{"compound": "Hf1 Rh1 Sn1", "space_group": "P-62c", "method": "HSE", "calculated band gap [eV]": 0.00}
{"compound": "KFeO2 (potassium ferrite)", "space_group": "Ima2", "method": "r2SCAN+U", "largest altermagnetic splitting between spin-up and spin-down bands [eV]": 0.29, "mean altermagnetic band splitting [eV]": 0.047, "stabilization energy of the best altermagnetic state over the best non-altermagnetic state [meV per magnetic atom]": 81.5}
{"compound": "LiInI4 (lithium tetraiodoindate)", "space_group": "C2", "method": "GGA-PBE", "density [g/cm³]": 2.57, "decomposition energy (negative if stable) [meV per atom]": 7, "E_coh per atom [eV/atom]": 2.30}
{"compound": "NaBaP", "space_group": "F-43m", "method": "r2SCAN+rVV10", "formation enthalpy [eV/atom]": -0.93}
{"compound": "RbCuGe2S5", "space_group": "P2221", "method": "HSE", "calculated Eg (direct) [eV]": 2.65}
{"compound": "Ga2 Li1 Pd1", "space_group": "Fm-3m", "method": "r²SCAN", "cell volume per atom [Å³ per atom]": 14.3, "lab value": "volume = 13.87 Å³/atom (diffraction)"}
{"compound": "perovskite CaRhO3", "space_group": "Pnma", "method": "r²SCAN", "cell volume per atom [Å³ per atom]": 11.3}
{"compound": "K2HgBr4 (potassium tetrabromomercurate)", "space_group": "Fd-3m", "method": "r2SCAN, from the elastic constants", "polycrystalline longitudinal sound velocity [km/s]": 2.45, "vt (polycrystal) [km/s]": 1.04, "Debye temperature θD calculated from elastic constants [K]": 104}
{"compound": "Fe3 Mg1 Mn3 P3 Si1", "space_group": "P-6m2", "method": "GGA-PBE", "magnetic moment per atom [Bohr magnetons per atom]": 0.79}
{"compound": "Cl2 Cr1 O2", "space_group": "Pmmn", "method": "GGA-PBE", "formation enthalpy [eV/atom]": -1.28}
{"compound": "Br1 Fe1 I5 La1", "space_group": "P1", "method": "r2SCAN+rVV10", "formation enthalpy [eV/atom]": -1.03}
{"compound": "KNbSe3", "space_group": "Cmc21", "method": "HSE", "formation enthalpy [eV/atom]": -1.04}